Simulation summary

[LDA] MnRuAs2P2 [P2/m], 1 + 1 superlattice: magnetic moment = 0.17 μB per atom
[HSE06] Mo-Pt compound MoPt₃ [Pm-3m]: magnetic moment = 0.54 μB per atom
[HSE06] Am₂O₂BrCl [P2₁/m], (2,2) superlattice: magnetic moment = 2.00 μB per atom
[LDA (VWN)] Fe-Co-Ni-Pt compound FeCoNiPt [Pmm2], (1,1) superlattice: magnetic moment = 1.34 μB per atom; vs experiment: FeCoNiPt (alloy, Fm-3m): saturation moment per atom 1.452 μB (50 K, isothermal magnetization)
[r2SCAN] LuScMn₂Ru₂Si₂Ge₂ [C222], (1,1) superlattice: magnetic moment = 0.58 μB per atom
[r2SCAN] Y₂Co₃RuSi₂Ge₂ [Pmm2], (1,1) superlattice (remark: doubtful): magnetic moment = 0.09 μB per atom
[LDA] Ti-Co compound TiCo [Pm-3m] (remark: doubtful): magnetic moment = 0.00 μB per atom
[PBEsol] Cr-Co-Rh compound Cr₆CoRh [Pm-3], (1,1) superlattice: magnetic moment = 0.24 μB per atom
[TASK] Hf-Fe-Al compound HfFe₂Al [Fm-3m]: magnetic moment = 1.01 μB per atom
[PBEsol] Co6Al5Ge [Cmmm]: magnetic moment = 0.12 μB per atom
[SOGGA11] EuAgAs (europium silver arsenide) [P6₃/mmc]: magnetic moment = 2.33 μB per atom; vs experiment: saturation moment per atom 2.217 μB (single crystal, in a saturating field, in the basal plane, 2 K, dc magnetization at 9 T)
[PBEsol] MnCo3 [P4/mmm]: magnetic moment = 2.03 μB per atom; vs experiment: Co0.75Mn0.25 (alloy, Fm-3m): saturation moment per atom 0.5 μB (magnetisation)